| formula | symmetry | system | functional | remark | result | measured |
|---|---|---|---|---|---|---|
| CsCl-type ScRu | - | - | r2SCAN | - | lattice constant a 3.193 Å | a = 3.203 Å (diffraction) |
| Ge(111) covered by 1 ML Cl (one per top Ge atom) | - | etch step H(g) → H (on its neighbour Ge), with none of the surface's bonds parted (the first reaction of H• near the Ge-Ge back bond of (*Ge)3GeCl), in-plane supercell area: 1.25 nm2 | r2SCAN+rVV10 | this method missed its lab check on barriers; a lower path may exist; another bond may react more easily; semilocal DFT tends to lower or remove radicals' barriers; the saddle may be that of another motion | activation energy from the adsorbed state 0.10 eV; transition state energy with respect to the separated reactants 0.04 eV; activation barrier in the reverse direction 0.45 eV; overall activation energy, taken as the largest climb from any state to a later one 0.10 eV | - |
| gas-phase dissociative electron attachment e⁻ + SiH3(SiMe3) → SiH2(SiMe3)⁻ + H | - | - | B2GP-PLYP-D3(BJ)//ωB97X-D3(BJ) | not checked against measurements | thermochemical threshold Eth(0 K) 2.21 eV | - |
| free-standing wurtzite (P6_3mc) AlN(11-20) slab with 10 cation layers | - | equilibrium in-plane lattice, per-area values based on the as-cut area, adsorbate-free | r2SCAN+rVV10 | not checked against measurements | effective coordination number (ECoN) of cation layer 1, counted from the surface (average of the two surfaces) 3.0; effective coordination number (ECoN) of cation layer 2, counted from the surface (average of the two surfaces) 4.0; effective coordination number (ECoN) of cation layer 3, counted from the surface (average of the two surfaces) 4.0; effective coordination number (ECoN) of cation layer 4, counted from the surface (average of the two surfaces) 4.0; effective coordination number (ECoN) of cation layer 5, counted from the surface (average of the two surfaces) 4.0 | - |
| Ti(NH)F2(ads) → TiNF2(ads) + H(ads) on TiN(100) with mixed N/Ti termination | - | - | harmonic transition-state theory on r2SCAN+rVV10//rev-vdW-DF2 | the same calculation in rev-vdW-DF2 missed its lab check on barriers | log₁₀ of the forward rate constant kf (s⁻¹) at 200 °C 0.5; log₁₀ of the forward rate constant kf (s⁻¹) at 300 °C 2.5; log₁₀ of the forward rate constant kf (s⁻¹) at 400 °C 3.9; log10 of the site-normalized backward rate constant in s⁻¹ at unit coverages, 300 °C 7.0 | - |
| (11-20) face of alpha-AlF3 | - | reaction AlCl2* + F* + SiCl4(g) → AlCl3* + SiFCl3(g) at a top Al atom (originally bonded to 5 F), in-plane supercell area: 1.39 nm2 | rev-vdW-DF2//r2SCAN+rVV10 | not checked against measurements; a state may be metastable | reaction energy ΔE for taking up the ligand 0.48 eV | - |
| gaseous MoOCp2 | - | - | ωB97X-D3(BJ) | - | dipole moment μ 2.94 D | - |
| As-terminated In0.5Ga0.5As(001)/Al2O3 heterostructure | - | model's 2 As atoms bonded to two Al, one Ga and one In in the In0.5Ga0.5As in a stack | PBEsol on HSE06 geometries | atoms' shifts narrowly missed their lab check; one small model of the interface; the alloy is an ordered stand-in | average As 3d binding-energy shift in the initial-state approximation, referenced to the mean of the arsenic atoms inside the In0.5Ga0.5As 0.03 eV; minimum arsenic 3d binding energy shift excluding final-state effects, measured from the average line inside the In0.5Ga0.5As -0.16 eV; maximum initial-state As 3d binding energy shift relative to the average line inside the In0.5Ga0.5As 0.22 eV | - |
| tetragonal (P42/nmc) ZrO2 | - | clamped to the polar phase's (001) plane at +1% biaxial strain, in its own lowest orientation | r2SCAN+rVV10 | this method missed its lab check | energy relative to the polar orthorhombic Pca2_1 film 36.4 meV per formula unit | - |
| HCl adsorbed on Si-terminated CoSi2(111) precovered with 2.0 Co(Cp) per nm² | - | 1.49 nm² cell | RPBE//rev-vdW-DF2 | the same calculation in rev-vdW-DF2 missed its lab check on clean surfaces; the clean surface's cell may differ in width | weakening of adsorption relative to the clean surface (positive if weaker) -0.09 eV | - |
| reduced-density amorphous InGaZnO4 (ρ = 4.75 g cm⁻³) | - | O atom (bonded to 2 In and 1 Zn at 1.90 to 2.09 Å), no defects, quench #8 | LAK on r2SCAN geometries | such values missed their lab check; a learned potential made the glass | ¹⁷O quadrupole coupling constant (C_Q) 4.20 MHz | - |
| amorphous Al2O3 with 7.2 OH per nm² | - | reaction MoO2Br2 → MoO2Br* + Br*, 1.11 nm² cell | HSE06-D3(BJ)//r2SCAN+rVV10 | not checked against measurements; one patch of a glass that a learned potential made; other bonds change too; the slab has a lower form | reaction energy with the products still adsorbed and the surface annealed, referenced to the separated reactants -1.79 eV | - |
| tetragonal (P42/nmc) Hf0.5Zr0.5O2 with Be on 3.12% of the cation sites and compensating vacancies on 1.56% of the O sites | - | clamped to the polar phase's (111) plane at 0% biaxial strain, in its own lowest orientation, one quasi-random Zr16Hf15BeO63 cell | r2SCAN+rVV10 | the tetragonal cell is distorted, and is tetragonal only on average | effective coordination number of Be 3.8; average bond length of Be 1.660 Å; effective coordination number of Hf 6.6; average bond length of Hf 2.131 Å; effective coordination number of Zr 6.6; average bond length of Zr 2.147 Å | - |
| Al3Y | P63/mmc | native yttrium interstitial | r2SCAN | not checked against measurements; a lower path may exist | migration volume ΔVm along [001] -0.4 Å3; effective attempt frequency from the Vineyard formula, c direction 29 THz; modulus of the saddle-point imaginary phonon frequency for c-axis migration 1.3 THz | - |
| amorphous mixed oxide of indium, gallium and zinc in the atomic proportions 3:1:1 | - | H atom (neighbours Ga at 1.67 Å (which has 4 O), In at 2.06 Å (5 O); nearest O at 2.52 and 2.64 Å) at an O vacancy holding one H (charge +1; as H on metal; the missing O was bonded to 3 In and 1 Ga; nearest metals Ga at 1.7 Å, In at 2.3 Å, In at 2.6 Å, In at 2.7 Å and In at 3.3 Å) | HSE06 on r2SCAN geometries | such values missed their lab check, which had only other elements; a learned potential made the glass | quadrupolar coupling C_Q(²H) 0.056 MHz; quadrupole asymmetry parameter η 0.29 | - |
| gas-phase ligand exchange Ru(Me-amd)2(CO)2 + BH3 → RuH(Me-amd)(CO)2 + BH2N(C(CH3)(NCH3))(CH3) | - | Me-amd: N,N'-dimethylacetamidinate | ωB97M-V//ωB97X-D3(BJ) | - | Eckart tunneling correction factor for the highest transition state at 100 °C 1; Eckart tunneling correction factor for the highest transition state at 200 °C 1; Eckart tunneling correction factor for the highest transition state at 300 °C 1; Eckart tunneling correction factor for the highest transition state at 400 °C 1 | - |